{"formula": "TaNb₂Ga", "sg": "#131", "xc": "DFT (PBEsol)", "density ρ [g/cm3]": 10.77, "signed distance to the hull of all other phases (positive above) [meV/atom]": 75, "density of states at the Fermi level [per eV per atom]": 1.43}
{"formula": "Au₆SnGe₃Si₆P₁₂", "sg": "#160", "xc": "DFT (r2SCAN)", "density ρ [g/cm3]": 6.44, "signed distance to the hull of all other phases (positive above) [meV/atom]": 28, "atomisation energy per atom [eV per atom]": 3.87}
{"formula": "SiBC2", "sg": "P-4m2", "xc": "DFT (r2SCAN)", "shear modulus G [GPa]": 129, "elastic modulus [GPa]": 331}
{"formula": "Ta₆Nb₄O₇", "sg": "#123", "xc": "Meep, on r2SCAN", "image contrast of the mask's dense lines [%]": 94.5, "best focus (BF) difference between two pitches on the photomask [nm]": 6.9}
{"formula": "Sc₃Ge₂SbTe₈", "sg": "#12", "xc": "DFT (r2SCAN)", "enthalpy of formation [eV per atom]": -0.74}
{"formula": "YSc₂ON₂", "sg": "#156", "xc": "DFT (r2SCAN)", "width of the transparency window above the lowest plasmon [eV]": 1.16, "width of the spectral range with hyperbolic behavior [eV]": 0.00, "metric chroma (C*)": 62, "lightness in CIE L*a*b* colour space": 53, "red–green coordinate a*": 49, "b*": 38}
{"formula": "Mo₂Tc", "sg": "#139", "xc": "DFT (r2SCAN)", "net magnetization [μB/atom]": 0.00}
{"formula": "WSeS", "sg": "P-3m1", "xc": "r2SCAN+D4", "calculated E_g [eV]": 1.03, "lab value": "WSeS (P3m1): optical gap = 1.89 eV (film, 1 layer, 4 K, reflectance contrast and photoluminescence)"}
{"formula": "AgCuZnSiTe4", "sg": "I-4", "case": "temperature: 300", "xc": "r2SCAN+rVV10", "phonon thermal conductivity κ_ph in the direction where it is highest, from the Boltzmann equation with r2SCAN at 300 K [W/m·K]": 3.37, "directionally averaged lattice thermal conductivity κ_l at 300 K for a monoisotopic composition (Peierls–Boltzmann equation, r2SCAN) [W/m·K]": 3.33, "four-phonon scattering rate of heat-carrying phonons normalized to their total rate at 300 K (Boltzmann equation, r2SCAN functional) [%]": 19.6, "phonon mean-free-path at a normalised accumulated thermal conductivity of 0.5 at 300 K (Peierls–Boltzmann equation, r²SCAN) [nm]": 94.2, "lattice thermal conductivity along the a axis at 300 K from the Boltzmann transport equation with r2SCAN [W/m·K]": 3.37, "lattice contribution to the thermal conductivity along b at 300 K (Boltzmann transport, r2SCAN meta-GGA) [W/m·K]": 3.37}
{"formula": "ScAsTe₃", "sg": "#12", "case": "temperature: 600, bands: hse06, carriers: holes, doping: 19", "xc": "strained cells' levels (r2SCAN, without spin-orbit coupling)", "hole deformation potential [eV]": 2.7}
{"formula": "AgBS₂", "sg": "#161", "xc": "hybrid DFT (HSE06)", "calculated smallest direct gap [eV]": 2.84, "calculated SOC-corrected band gap [eV]": 2.78}
{"formula": "NaCu₃TiSe₄", "sg": "#215", "case": "temperature: 300", "xc": "DFT (PBEsol)", "κ_L in the highest-conductivity direction (BTE, PBEsol, 300 K) [W/m·K]": 1.32, "PBEsol-BTE mean phonon thermal conductivity at 300 K neglecting phonon-isotope scattering [W/m·K]": 1.33, "proportion of heat-carrying phonon scattering caused by 4-phonon interactions at 300 K (Peierls-Boltzmann equation, DFT-PBEsol) [%]": 16.2, "PBEsol BTE phonon MFP at 50% thermal conductivity accumulation at 300 K [nm]": 7.5, "lattice thermal conductivity along the a axis at 300 K from the Boltzmann transport equation with the PBEsol functional [W/m·K]": 1.32, "PBEsol phonon thermal conductivity in the b direction at 300 K from Boltzmann transport theory [W/m·K]": 1.32}
{"formula": "Ca4Cu5O10", "sg": "Cmme", "xc": "r2SCAN+U", "density ρ [g/cm3]": 4.57, "signed distance to the hull of all other phases (positive above) [meV/atom]": -6}
{"formula": "MgRhIn", "sg": "#189", "xc": "DFT (r2SCAN)", "density ρ [g/cm3]": 7.55, "signed distance to the hull of all other phases (positive above) [meV/atom]": 89, "atomisation energy per atom [eV per atom]": 3.61, "density of states at the Fermi level [per eV per atom]": 0.39}
{"formula": "Co₂Ti₁₀CN₄I₃", "sg": "#115", "xc": "DFT (r2SCAN)", "density ρ [g/cm3]": 4.89, "signed distance to the hull of all other phases (positive above) [meV/atom]": 112, "atomisation energy per atom [eV per atom]": 5.46, "density of states at the Fermi level [per eV per atom]": 0.40}
{"formula": "cubic lithium sulfide", "xc": "DFT (r2SCAN)", "electronic contribution to the dielectric constant from r2SCAN": 3.63}